Computed values

NiFe₂ (Immm), (010) slab, thickness t = 8.4 Å / r²SCAN / vacuum work function 4.3 eV
ordered InTe₀.₅Se₀.₂₅S₀.₂₅, free-standing 2D crystal / HSE06 / conduction band minimum below the vacuum level 4.1 eV
PdRb₂Te₂ (Immm), (100) slab, thickness t = 4.0 Å / LDA / vacuum work function 3.7 eV
ordered In₀.₅Al₀.₅GaO₃ (R3) / MACE-MPA-0 (machine-learned potential) / volume 10 Å³/atom
WTaSi4 (Cmmm), (100) surface, 6.9 Å film / PBE / average DOS within approximately ±0.2 eV of the Fermi level 0.723 states/eV per atom
MnP-type NiGe / revPBE / average DOS within approximately ±0.4 eV of the Fermi level 0.334 states/eV per atom
ReSTe (F4̄3m) / PBEsol / volume 21 Å³/atom; vs experimental value: volume = 21.19 Å³/atom (diffraction)
MoTaCN (P3m1), Sb substitutional on Ta (Sb_Ta) (site 3 of 3), x_Sb = 11.1% / r²SCAN / average DOS within approximately ±0.4 eV of the Fermi level 0.336 states/eV per atom
Ta₄ZrC₅ (R3̄m), N substitutional on C (N_C) (site 2 of 3), 1 of 20 replaced / r²SCAN / average DOS within approximately ±0.4 eV of the Fermi level 0.280 states/eV per atom
cubic Ag₂O, (111) slab, thickness t = 8.1 Å / PBEsol / ionization potential 5.1 eV
NiTiSi₂ (Pmmn) / PBEsol / ΔH_f -0.6 eV atom⁻¹
TiSiC₂ (R3m), (112̄0) slab, thickness t = 4.8 Å / HSE03 / conduction band minimum below the vacuum level 3.8 eV